Calculated properties

Compound; Space group; Case; Theory; Remark; Result; measured
NaBrF6; R-3m; -; RS-DDH; -; computed smallest direct gap 7.016 eV; -
A15 PtCr3; -; -; r²SCAN; -; volume 12.4 Å³ per atom; volume 13.03 Å³/atom (diffraction)
AuCu3-type Sn3La; -; -; PBEsol+U; -; "density of states within about 0.2 eV of the Fermi level 0.653 states/eV per atom; mean Fermi velocity 6.268 10⁵ m/s"; -
Kr; P63/mmc; -; LDA; doubtful: it includes the strain energy of another functional's geometry; energy relative to the fcc structure 4.13 meV/atom; -
PbCoRhTi; F-43m; -; revTPSS; not the ground state; net magnetic moment 0.50 μB per atom; -
Ag6AuCuSc4; I4mm; -; HSE06; -; formation energy -0.38 eV per atom; -
Bi8AuAg; C222; -; r²SCAN; -; "refractive index at 589 nm 2.635; refractive index at 193 nm 0.796; extinction coefficient at 193 nm 1.901"; -
As3TeS2; P-3m1; -; r²SCAN+D3(BJ); -; formation energy -0.05 eV per atom; -
Ti2SnPb3O9; P4/mmm; at 1.5 GPa; PBEsol; doubtful; hole mass (harmonic mean over directions) 0.461 m_e; -
NpSi3; P4/mmm; +0.8% isotropic strain within the (001) plane; PBEsol; -; "lattice constant a 4.007 Å; lattice constant c 3.910 Å; density 8.501 g/cm³; mean distance to the nearest neighbour 2.799 Å; shortest distance from Np to its first shell of neighbours 2.799 Å; longest distance from Np to its first shell of neighbours 2.833 Å"; -
AlCr3CoZnSe8; R3m; -; PBEsol+DMFT; not the ground state; "largest lasting moment of a d shell in the paramagnet 3.254 μB; largest instantaneous moment of a d shell 3.451 μB"; -
Ni2TaCd; P4/mmm; -; mBEEF; -; "density of states within about 0.2 eV of the Fermi level 0.425 states/eV per atom; mean Fermi velocity 4.651 10⁵ m/s"; -
NiCu2O2; C2/c; uudd state; r²SCANh; -; net magnetic moment 0.00 μB per atom; -
Ni2MnFe; P4/mmm; -; PBEsol; -; "density of states within about 0.4 eV of the Fermi level 1.283 states/eV per atom; spin polarisation near the Fermi level 24.81 %; largest spin moment on one atom 2.256 μB; energy relative to the Pmmm order 63.91 meV/atom"; -
CaPdSi; P21/c; -; AM05; doubtful: it includes the strain energy of another functional's geometry; formation energy -0.82 eV per atom; -
Ni4Pd4Fe; C2/m; -1% isotropic strain within the (100) plane; EAM (force field); -; volume 12.8 Å³ per atom; -
ordered Mg0.5Zn0.5SnAs2; Ama2; -; SevenNet-0 (machine-learned potential); -; bulk modulus 45 GPa; -
ordered In0.5Ga0.5As0.75Sb0.25; Cm; -; PBEsol; -; volume 27.0 Å³ per atom; -
InPtU; P-62m; +4.5% isotropic strain within the (10-10) plane; MS0; -; "density of states within about 0.2 eV of the Fermi level 1.207 states/eV per atom; spin polarisation near the Fermi level 54.01 %; largest spin moment on one atom 2.397 μB"; -
ZrSe2; P63mc; -; r²SCAN+D3(BJ); -; "lattice constant a 3.790 Å; lattice constant c 12.50 Å; density 5.322 g/cm³; mean distance to the nearest neighbour 2.689 Å"; ZrSe2 (P-3m1): density 5.47 g/cm³
ordered HfMo0.5W0.5O5; Pm; +0.5% isotropic strain within the (001) plane; r²SCAN; -; computed band gap 1.23 eV; -
InPd5Zr4; P4/mmm; ε_[110] = -1%, uniaxial; vdW-DF2; -; density of states within about 0.2 eV of the Fermi level 1.066 states/eV per atom; -
In2PdF5; P4/mmm; +2% isotropic strain within the (001) plane; PBEsol+DMFT; -; "largest lasting moment of a d shell in the paramagnet 1.655 μB; largest instantaneous moment of a d shell 1.737 μB"; -
C4H5N3Se; P-1; at 1.5 GPa; rVV10; doubtful: the cell isn't fully relaxed; lowest optical phonon at the zone centre (negative if imaginary) 41.00 cm⁻¹; -
PbBa4SeI2; P2/m; -4.5% isotropic strain within the (001) plane; r²SCAN; -; volume 42.2 Å³ per atom; -
Ta4Au; I4/m; -; SevenNet-0 (machine-learned potential); doubtful: it relaxed to a cell whose proportions differ from the given one's by over 8%; "shear modulus (Hill average) 19.35 GPa; Young's modulus (Hill average) 55.96 GPa; elastic constant C11 185.6 GPa; elastic constant C12 153.9 GPa; elastic constant C13 172.2 GPa; elastic constant C33 216.5 GPa"; -
NbHfSiGe; P21/m; -; PET-OMat-S (machine-learned potential); without LO-TO splitting; highest zone-center phonon frequency 432 cm⁻¹; -
Ag4ScCa2Ge3; P-4m2; -; SCAN+rVV10; -; computed band gap 0.00 eV; -
Co5CuAl4; P4/mmm; at 10 GPa; vdW-DF2; -; "density of states within about 0.2 eV of the Fermi level 0.617 states/eV per atom; largest spin moment on one atom 0.001 μB"; -
V2ZrBaO8; P-3m1; -; r²SCAN; -; volume 16.7 Å³ per atom; -
CdZn2Te3; P3m1; -; LDA; -; computed smallest direct gap 0.629 eV; -
C4H9N; P21/c; -; CAM-B3LYP; -; computed smallest direct gap 8.651 eV; -